DFT results

| formula | space group | case | functional | remark | result | experimental value |
|---|---|---|---|---|---|---|
| gray As | R$\bar{3}$m | - | PBE+D3(BJ) | - | incompressibility 59 GPa | bulk modulus = 41.2 GPa (single crystal, single-crystal X-ray diffraction in helium at room temperature) |
| VNbCN | R3m | Sb substituting for V, 25% Sb | DFT-PBE | - | DOS within ~0.4 eV of E$_F$ 0.434 states/eV per atom | - |
| Ga$_6$Te$_4$SeS | - | atomically thin sheet | revPBE | doubtful | ionisation energy 5.13 eV | - |
| WMo2ReS8 | Pmm2 | neutral S vacancy (next to 1 Mo and 2 W), 24-atom cell | r2SCAN+D3(BJ) | - | DOS within ~0.4 eV of E$_F$ 0.324 states/eV per atom | - |
| AlGaN2 | P-4m2 | (100) surface, 11.0 Å film | r2SCAN+D3(BJ) | - | ionisation energy 5.80 eV | - |
| ordered GeS$_{0.5}$Se$_{0.5}$ | - | neutral vacancy on the Ge sublattice ($\mathrm{V_{Ge}}$) (next to 2 S and 1 Se) in a sheet, calculated in a cell of 32 atoms | DFT-PBEsol | - | work function φ 4.84 eV | - |
| ordered In$_{0.5}$Ga$_{0.5}$S | - | neutral vacancy on the In sublattice ($\mathrm{V_{In}}$) in a sheet, calculated in a cell of 36 atoms | DFT-PBEsol | - | total magnetic moment per cell 1 μ_B; largest on-site spin moment 0.201 μ_B | - |
| marcasite-type FeP$_2$(010) slab | - | thickness t = 16.8 Å | DFT-PBEsol | doubtful | surface energy per unit area 2.07 J/m² | - |
| NbSeTe | P$\bar{3}$m1 | - | PBE+rVV10L | - | DOS within ~0.2 eV of E$_F$ 0.994 states/eV per atom | - |
| Cu3In2AlO6 | C2/m | (100) surface, 5.1 Å film | r2SCAN+rVV10 | doubtful: it includes the strain energy of another functional's geometry | surface energy per unit area 1.64 J/m² | - |
| SiGe | P21 | neutral Ge vacancy (site 1 of 8), 32-atom cell, Ge-rich | DFT-PBE | doubtful | formation enthalpy 2.58 eV | - |
| luzonite-type InGa3P4 | P-43m | - | DFT-PBE | - | cell volume per atom 22.2 Å³ per atom | - |
| TiVO$_4$(100) slab | Pmn2$_1$ | thickness t = 7.4 Å | DFT-PBEsol | - | total magnetic moment per atom 0.17 μ_B/atom | - |
| ordered Al$_{0.5}$Ga$_{1.5}$O$_3$ | Cm | - | DFT (LDA) | - | calculated band gap 2.41 eV | Al0.5Ga1.5O3 (alloy, monoclinic beta, C2/m): band gap = 5.15 eV (film, XPS energy loss onset) |
| CaMgHf2P4 | P4/mmm | neutral Mg-on-Hf antisite, 64-atom cell, from the pure elements | DFT-PBE | - | formation enthalpy 2.19 eV | - |
| Ca$_2$Pd$_3$Ge | R$\bar{3}$m | neutral Ca on the Ge site ($\mathrm{Ca_{Ge}}$), calculated in a cell of 24 atoms | DFT-r2SCAN | - | average outward displacement of the defect's nearest neighbors 0.105 Å; maximum host-atom displacement 0.119 Å | - |
| Mn$_3$Ge(111) slab | Pm$\bar{3}$m | thickness t = 6.2 Å | DFT-PBEsol | - | surface energy per unit area 2.10 J/m² | - |
| MoSTe | - | atomically thin sheet | DFT-HSE06 | doubtful | E$_{vac}$ − E$_{CBM}$ 3.29 eV | - |
| AuNiSn | - | (001) slab, thickness t ≈ 12 Å | DFT (LDA) | - | calculated band gap 0.00 eV | - |
| H4MnO2Cl2 | C2/m | - | DFT (LDA) | - | total magnetic moment per atom 0.56 μ_B/atom | - |
| bcc K(110) slab | - | thickness t = 7.5 Å | WC | - | DOS within ~0.2 eV of E$_F$ 0.887 states/eV per atom | - |
| Eu3Zn6As5P | P31m | - | MACE-MPA-0 (machine-learned potential) | - | cell volume per atom 21.7 Å³ per atom | - |
| BaZnBO$_3$F | P$\bar{6}$ | neutral vacancy on the F sublattice ($\mathrm{V_{F}}$), 28-atom supercell, referenced to the pure elements | DFT-PBE | - | formation enthalpy 5.35 eV | - |
| monoclinic ZrO2 | P21/c | (001) surface, 8.0 Å film | DFT-PBE | - | ionisation energy 7.11 eV | - |